DFT results

DFT-r2SCAN predicts that CsCl-type CdSc has a bulk modulus of 74 GPa.
DFT-HSE06 predicts that WNbKO6 (Ima2) has a calculated bandgap energy of 4.67 eV.
DFT-r2SCAN predicts that Fe2CoAl2B2 (Cmmm) (remark: the magnetic order is undecided) has a magnetization M of 0.00 μB per atom.
r²SCAN, with independent particles gives Mn2NdSi2 (I4/mmm) an extinction coefficient κ of the film at a wavelength of 193 nm of 2.06, a Re(ñ) of the film at 193 nm of 1.74 and a film thickness required to reach an optical density of 3 at 193 nm of 52 nm.
strained cells' levels (r²SCAN, without spin-orbit coupling) gives ZnCd2Te3 (Cc) (temperature: 600, bands: hse06, carriers: holes, doping: 19) a deformation potential constant for holes of 2.1 eV.
r²SCAN+rVV10 predicts that Sn2MgAs2 (R-3m) has an atomic volume of 23.7 Å³ per atom.
DFT-HSE06 predicts that Ho2O2S (P-3m1) (remark: 4f levels left out) has a calculated Eg (direct) of 4.30 eV and a calculated band gap including spin-orbit coupling of 4.03 eV.
DFT-r2SCAN gives BiAu5K12 (Immm) an atomic volume of 39.8 Å³ per atom.
DFT-HSE06 predicts that Cu2InAlSe2S2 (P1) has a calculated bandgap energy of 1.77 eV.
Boltzmann equation in r²SCAN+U gives tetragonal CuSrO2 an off-diagonal share of the phonon thermal conductivity at 300 K in an r2SCAN+U BTE calculation of 2.61 % and a mean fractional linewidth ⟨Γ/ω⟩ at T = 300 K from the r2SCAN+U phonon Boltzmann equation of 2.31 %.
DFT-r2SCAN predicts that the (10-11) YbCa2O3 surface (P-3m1) has a surface energy of 0.94 J/m².
DFT-r2SCAN predicts that the (110) Cu3Li2 surface (I4/mmm) has an E_vac − EF of 3.45 eV.
DFT-r2SCAN gives Li3RhH4 (Cmcm) a mass per unit volume of 2.90 g/cc, a formation energy with respect to competing phases of -15 meV atom⁻¹ and an atomization energy per atom of 2.91 eV/atom.
optB86b-vdW predicts that HfSe3 (P21/m) has a mass per unit volume of 7.37 g/cc, a formation energy with respect to competing phases of -25 meV atom⁻¹ and a density of states at the Fermi energy of 0.09 per eV per atom.
r²SCAN+rVV10 predicts that the (131) Mg6Se5S surface (C2/m) has a surface energy of 0.53 J/m².
Boltzmann equation in PET-MAD, on a structure that the potential relaxed and DFT didn't gives GaAs (F-43m) (temperature: 300, grain: 20) a ratio of coherences' conductivity κC to total lattice thermal conductivity at 300 K (Boltzmann equation, machine-learned force field) of 0.55 %, a τ_4ph⁻¹/τ_tot⁻¹ for heat-carrying phonons at T = 300 K (machine-learned potential, Boltzmann equation) of 12.4 %, a MLIP-BTE mean free path Λ50 at 50% thermal conductivity accumulation at 300 K of 141.4 nm, a lattice contribution to the a-axis thermal conductivity at 300 K (MLFF + BTE) of 36.39 W/(m·K), a κph,b (300 K, MLIP + BTE) of 36.39 W/(m·K) and a c-axis κ_lat at 300 K from Boltzmann transport with a machine-learned force field of 36.39 W/(m·K). Measurements on it find a thermal conductivity of 46 W/(m K) (typical value) and a thermal conductivity of 0.46 W/(cm K) (300 K).
DFT-r2SCAN predicts that Rb2SiS3 (C2/m) has an atomic volume of 30.0 Å³ per atom. When it is measured, the volume is 29.48 Å³/atom (296 K, diffraction).
r²SCAN+rVV10 predicts that ZrHf2N4 (Cmcm) has a maximum M2 (longitudinal acoustic mode) of 5.38 10⁻¹⁵ s³/kg, a maximum Brillouin figure of merit n⁷p²/(ρv) of 667 10⁻⁹ m² s/kg, a pressure coefficient of the mean refractive index of 3.37 10⁻³ per GPa and a maximum stress-optic constant C of 5.79 per TPa.
DFT-r2SCAN gives the (0001) Ti6N surface (P-31m) an E_vac − EF of 4.57 eV.
DFT-r2SCAN predicts that GaInMgTe4 (I-4) (temperature: 300) has a r2SCAN Boltzmann-transport lattice thermal conductivity κl along the best-conducting direction at 300 K of 5.61 W/(m·K), an average LTC at 300 K excluding isotope scattering, from r2SCAN Boltzmann transport calculations of 4.88 W/(m·K), a proportion of heat-carrying phonon scattering due to four-phonon interactions in an r2SCAN BTE calculation at 300 K of 9.0 %, a Λ at κ_cum/κL = 0.5 (r2SCAN phonon BTE, 300 K) of 72.9 nm, a r2SCAN-BTE κl ∥ a at 300 K of 5.61 W/(m·K) and a r2SCAN lattice thermal conductivity κL in the b direction at 300 K from the phonon Boltzmann equation of 5.61 W/(m·K).
r²SCANh predicts that Cd3PI3 (Pm) has a calculated Eg (direct) of 2.35 eV, a calculated band gap including spin-orbit coupling of 2.29 eV, a mass per unit volume of 4.86 g/cc and a formation energy with respect to competing phases of -7 meV atom⁻¹.
HSEsol predicts that Zn4TeSe3 (R3m) has a calculated bandgap energy of 1.40 eV.
r²SCAN+rVV10 gives chalcopyrite AgTlSe2 a modulus of rigidity of 11 GPa and an elastic modulus of 30 GPa.
HSEsol gives AlAgTeS (Cc) a static εr of 8.5.